Simulation summary

Fe3ScO6 (R3) by GGA-PBE => maximum local magnetic moment 3.56 Bohr magnetons, magnetization 0.55 T, E(lowest non-FM order) − E(FM) -243 meV per magnetic atom
Zn2B2O5 (Imm2) by HSE => theoretical electronic band gap 5.0 eV
HgN₃O₆Tl (R3, No. 146) by r²SCAN => net magnetic moment μ 0.0 μ_B/atom
MnO₄Sb (I4₁md, No. 109) by r²SCAN => total density of states (TDOS) at EF 0.123 per eV per atom
cesium sodium lutetium oxide (CsNa₉Lu₁₀O₂₀) (I-4, No. 82) by HSE => net magnetic moment μ 0.0 μ_B/atom
CoO₆SbZn₂ (R3, No. 146) by r2SCAN+U => formation enthalpy -1.5 eV atom⁻¹
B2 strontium oxide by r²SCAN => formation enthalpy -2.6 eV atom⁻¹; vs observed: SrO (Fm-3m): formation enthalpy = -592 kJ/mol (298 K)
β-gallium selenide by HSE => theoretical minimum direct band gap 1.88 eV; vs observed: smallest direct gap = 1.97 eV (powder, diffuse reflectance)
chromium trioxide (R3, No. 146) by HSE => theoretical electronic band gap 2.6 eV; vs observed: CrO3 (Ama2): optical gap = 2.0 eV
vanadium oxide (V₅O₈) (C2/m, No. 12) by r2SCAN+U => formation enthalpy -2.4 eV atom⁻¹
SiAs2 (Cm) by r2SCAN+rVV10 => density 4.35 g cm⁻³, cohesive energy 3.63 eV atom⁻¹, total density of states (TDOS) at EF 0.109 per eV per atom; vs observed: SiAs2 (Pbam): density = 4.3 g/cm³
cesium oxide (Pnnm, No. 58) by r2SCAN+rVV10 => net magnetic moment μ 0.0 μ_B/atom